First-principles data

Formula, Space group, System, Functional, Remark, Electron affinity [eV], measured
monoclinic Al4O8Si, "C2/m, #12", "(001) facet, film thickness 22.1 Å", RPBE, -, 3.69, -
trigonal AlGa2N3, "P3m1, #156", "(11-20) facet, film thickness 9.5 Å", LDA, -, 4.16, -
tetragonal ordered Mg0.2Zn0.8O, "I-4, #82", "(100) facet, film thickness 7.2 Å", PBE, -, 4.38, "Mg0.2Zn0.8O (P63mc): electron affinity = 3.7 eV (film, UPS and UV-vis Tauc gap)"
monoclinic ordered InSe0.625S0.375, "Cm, #8", "free-standing 2D crystal, N = 2 layers", PBE+D3(BJ), doubtful, 4.55, -
rhombohedral Ca2ClN, "R-3m, #166", "(11-20) facet, film thickness 9.0 Å", HSE06@PBE, -, 1.56, -
trigonal SSeZr, "P3m1, #156", "free-standing 2D crystal, 1L", LDA, doubtful, 5.42, -
rhombohedral BiSbSeTe2, "R3m, #160", "free-standing 2D crystal, 1L", PBEsol+D3(BJ), -, 4.28, -
monoclinic BeHgTe3Zn, "Cm, #8", "(010) facet, film thickness 8.5 Å", PW91, -, 3.63, -
2H-AlN, -, "(10-10) facet, film thickness 10.8 Å", rSCAN, -, 2.85, AlN (P63mc): electron affinity = 1.9 eV
GeSn2S3Se3, Cm, "sheet, 1 layer", PBE0@PBE, doubtful, 4.77, -
tetragonal F2Sn, "P4_12_12, #92", "(001) facet, film thickness 6.4 Å", PBE, -, 2.73, -
monoclinic ordered Hf0.5Ti0.5O2, "P2/c, #13", "(001) facet, film thickness 7.6 Å", r²SCAN, -, 3.55, -
galena (PbS), Fm-3m, "(110) surface, 8.5 Å film", HSE06, -, 3.04, PbS (Fm-3m): electron affinity = 4.6 eV (300 K)
BaSe2, C2/c, "(010) surface, 7.2 Å film", r²SCAN, -, 2.88, -
tetragonal CdCs2F4, "I4/mmm, #139", "(001) facet, film thickness 7.4 Å", vdW-DF-cx, -, 1.85, -
hexagonal CGe, "P6_3/mmc, #194", "free-standing 2D crystal, N = 2 layers", rSCAN, -, 3.82, -
Ga2SeS, R3m, "sheet, 4 layers", PBE+rVV10L, doubtful, 4.72, -
rhombohedral AsBrZn2, "R3m, #160", "(11-20) facet, film thickness 8.1 Å", HSE06, -, 3.57, -
AlGaN2, P3m1, "(11-20) surface, 4.7 Å film", PBEsol, -, 3.90, -
orthorhombic Cd3S2Se, "Cmc2_1, #36", "(110) facet, film thickness 12.6 Å", LDA, -, 4.70, -
rhombohedral Be4CdS3Se2, "R3m, #160", "(11-20) facet, film thickness 5.4 Å", r²SCAN, -, 3.53, -
3R-MoS2, R3m, "sheet, 2 layers", PBE+D2, doubtful, 4.14, MoS2 (P63/mmc): electron affinity = 4 eV
tetragonal CrO4Ta, "I4_1md, #109", "(110) facet, film thickness 9.3 Å", HSE06, -, 4.50, -
wurtzite ZnTe, P63mc, "(11-20) surface, 8.6 Å film", AM05, -, 3.16, "ZnTe (cubic, F-43m): electron affinity = 3.53 eV (298 K)"